Crystal & Symmetry & System & measured & Theory & Remark & Result \\
\hline
beta-CuNb$_{2}$O$_{6}$ & - & - & - & Boltzmann equation in r2SCAN+U & without scattering by spins & lattice thermal conductivity anisotropy κ$_{max}$/κ$_{min}$ at 300 K (r2SCAN+U, BTE) 1.53; smallest principal value of the r2SCAN+U lattice thermal conductivity tensor at 300 K 3.40 W/mK; r2SCAN+U BTE lattice thermal conductivity κ$_{lat}$ at 300 K, averaged over x, y and z 4.47 W/mK \\
HfNb$_{4}$Mo intermetallic & P4/mmm & (103) slab & - & PBEsol & - & work function Φ 4.56 eV \\
Mg$_{4}$GeSi & Cmmm & - & - & r²SCAN & - & net spin moment 0.00 μB/atom \\
Ta2V4O9 & R-3 & - & - & r2SCAN+U & - & net spin moment 0.00 μB/atom \\
barium bismuth iridium oxide Ba$_{2}$BiIrO$_{6}$ & C2/m & - & - & HSE06 & - & highest Γ-point phonon frequency without LO–TO splitting (HSE06) 737 cm⁻¹ \\
Sb$_{2}$Te$_{3}$ & Pnma & temperature: 600, bands: hse06, doping: 19 & - & Boltzmann transport at a constant relaxation time (r2SCAN's bands fitted to HSE06's, with spin-orbit coupling) & - & thermoelectric power from the band structure alone for 10¹⁹ electrons/cm³ at 600 K -299 μV K⁻¹; conductivity effective mass m*$_{c}$ for 10¹⁹ cm⁻³ n-type doping at 600 K 0.26 m_0; N$_{v}$*K* for 10¹⁹ electrons/cm³ at T = 600 K 2.8; doping-optimized n-type power factor at 600 K for a 10 fs scattering time 14.2 μW/(cm K²); best-axis power factor S²σ at optimal electron doping at 600 K for a relaxation time of 10 fs 29.9 μW/(cm K²); thermoelectric power factor (PF) anisotropy ratio, best/worst axis, with electron doping optimized for the best axis (T = 600 K) 7.0 \\
CrGeMoO6 & P42nm & - & - & r2SCAN+U & - & volume 10.1 Å³ per atom \\
zinc hafnium nitride ZnHfN$_{2}$ & Pna2$_{1}$ & - & - & r²SCAN & - & low-frequency dielectric constant 11.6 \\
Hf$_{3}$Ti$_{2}$GeO$_{12}$ & I4$_{1}$/a & - & - & r²SCAN & - & calculated bandgap energy 3.66 eV \\
thorium cobalt germanide ThCoGe$_{3}$ & I4mm & - & - & r²SCAN & - & ρ 9.30 g/cm³; ΔE vs. competing phases 13 meV atom⁻¹; E$_{coh}$ 4.96 eV per atom; electronic density of states at the Fermi level N(E$_{F}$) 0.30 per eV per atom \\
strontium protactinium phosphide Sr$_{2}$PaP$_{3}$ & Immm & - & - & DD-RSH-CAM with spin-orbit coupling & - & calculated bandgap energy 0.78 eV \\
AuGa intermetallic & Pnma & - & volume = 17.14 Å³/atom (diffraction) & r2SCAN+rVV10 & - & volume 17.4 Å³ per atom \\